Calculated properties

Within DFT-PBE, Al substituting for Mg (site 3 of 3) in Mg3ZnF8 (Pmmm) (1 in 9) is found to have an a of 3.114 Å, a lattice parameter b of 6.774 Å, a c lattice constant of 6.684 Å, an average distance from the dopant site to its 6 nearest neighbors of 1.869 Å and a volumetric strain based on volume per atom of 1.491 %. Experiment gives NiNaO2 (C2/m) a = 5.321, b = 2.844, c = 5.582 Å (powder diffraction, on the paper's own axes) and a density of 4.72 g/cm³ (monoclinic low-temperature form). monoclinic NiNaO₂ was studied in DFT-r2SCAN, where its a equals 5.325 Å, its lattice parameter b equals 2.828 Å, its c lattice constant equals 5.537 Å, its D_calc equals 4.843 g/cm³, its mean nearest-neighbor separation equals 2.001 Å and its conventional unit cell angle β equals 110.8 °. The point defect Pb_{Bi} in Ti₄Bi₂O₁₁ (C2/m) (1 out of 4) was studied in DFT-PBE, where its a equals 14.90 Å, its lattice parameter b equals 3.792 Å, its c lattice constant equals 10.31 Å, its average distance from the dopant site to its 5 nearest neighbors equals 2.453 Å and its volumetric strain based on volume per atom equals 0.400 %. Within PBE+D3(BJ), the point defect O_{Cl} in SmSI-type HfNCl (ε_biaxial = +1.6%, strain plane (0001) in the ordered-cell basis, O doping level 25%) is found to have an a of 3.631 Å, a c lattice constant of 25.79 Å, an average distance from the dopant site to its 6 nearest neighbors of 2.428 Å and a volumetric strain based on volume per atom of -5.690 %.